r2SCAN gives monoclinic C₂TeTm₂ (space group No. 15) (remark: 4f levels left out) a theoretical VBM–CBM gap of 0.0 eV.
HSE06 gives rhombohedral CoGe₁₅O₅₆Sc₁₆ (space group No. 166) a theoretical VBM–CBM gap of 3.1 eV.
r2SCAN gives tetragonal Ba₃O₅Sn (space group No. 130) a theoretical VBM–CBM gap of 2.4 eV.
HSE06 gives Sc4Hf3O12 (space group P-1) a theoretical VBM–CBM gap of 6.0 eV.
r²SCANh gives tetragonal BCu₂InSe₄ (space group No. 121) a theoretical VBM–CBM gap of 0.8 eV.
HSE06 gives rhombohedral La₂MgO₆Sn (space group No. 148) a theoretical VBM–CBM gap of 6.0 eV.
HSE06 predicts that tetragonal GeMoO₄ (space group No. 109) has a theoretical VBM–CBM gap of 0.5 eV.
r2SCAN gives Ti3C (space group Immm) a theoretical VBM–CBM gap of 0.0 eV.
G0W0 with spin-orbit coupling predicts that Al5As3Se3 (space group Pmm2) has a theoretical VBM–CBM gap of 2.6 eV.
HSE06 gives orthorhombic Ag₈RuS₈Sn₃Te₄ (space group No. 42) a theoretical VBM–CBM gap of 0.6 eV.
r²SCAN+rVV10 predicts that tetragonal CaGa₄ (space group No. 139) has a theoretical VBM–CBM gap of 0.0 eV.
PBEsol gives orthorhombic Bi₂O₅Ti (space group No. 36) a theoretical VBM–CBM gap of 2.6 eV.
HSE06 predicts that triclinic As₁₆Hg₇Ru (space group No. 1) has a theoretical VBM–CBM gap of 0.2 eV.
G0W0 with spin-orbit coupling gives MgGeAs2 (space group I-42d) a theoretical VBM–CBM gap of 1.6 eV.
HSE06 gives pyrochlore Ca₂O₇Sb₂ a theoretical VBM–CBM gap of 1.4 eV. As measured, Ca2O7Sb2 (orthorhombic, Imma) has a band gap of 4.5 eV (powder, UV-vis diffuse reflectance).
r²SCAN+rVV10 gives rhombohedral MgO₃Zr (space group No. 155) a theoretical VBM–CBM gap of 4.7 eV.
HSE06 predicts that tetragonal Ga₄PbSb₂Te (space group No. 121) has a theoretical VBM–CBM gap of 0.2 eV.
HSE06 gives trigonal As₂Ge₂Se₅ (space group No. 164) a theoretical VBM–CBM gap of 0.6 eV.
HSE06 predicts that rocksalt NY has a theoretical VBM–CBM gap of 1.1 eV. Experimentally, it has a band gap of 1.5 eV.
HSE06+D3 predicts that rhombohedral Bi₂Se₆Sr₃ (space group No. 166) has a theoretical VBM–CBM gap of 1.1 eV.
HSE06 gives monoclinic Mo₇S₁₆Zr (space group No. 8) a theoretical VBM–CBM gap of 0.2 eV.
r2SCAN gives HfTi4B5 (space group I4/m) a theoretical VBM–CBM gap of 0.0 eV.
HSE06 predicts that chalcopyrite As₂GeZn has a theoretical VBM–CBM gap of 1.0 eV. Measurements on As2GeZn (I-42d) find a band gap of 1.16 eV (chalcopyrite).
DD-r²SCANH with spin-orbit coupling gives monoclinic BaO₁₁Ti₅ (space group No. 14) a theoretical VBM–CBM gap of 4.8 eV.
r2SCAN predicts that monoclinic O₄RuTa (space group No. 12) (spin-restricted) has a theoretical VBM–CBM gap of 0.0 eV.
HSE06 predicts that monoclinic CoGe₂O₆Sr (space group No. 15) has a theoretical VBM–CBM gap of 3.5 eV.
r2SCAN gives trigonal La₇MoO₄₈Rb₂₄Sb₁₆ (space group No. 164) a theoretical VBM–CBM gap of 1.5 eV.
HSE06 gives monoclinic K₃SiTe₃ (space group No. 12) a theoretical VBM–CBM gap of 2.6 eV.
HSE06 gives CuAl24B7N32 (space group P1) a theoretical VBM–CBM gap of 0.7 eV.
HSE06 gives tetragonal As₂Zn₃ (space group No. 137) a theoretical VBM–CBM gap of 0.6 eV. Experimentally, As2Zn3 (α) has a band gap of 0.93 eV (298 K).
DD-r²SCANH with spin-orbit coupling gives orthorhombic La₂O₅Zr (space group No. 62) a theoretical VBM–CBM gap of 6.1 eV.
DD-RSH-CAM with spin-orbit coupling gives monoclinic HgMg₂Se₃ (space group No. 9) a theoretical VBM–CBM gap of 2.7 eV.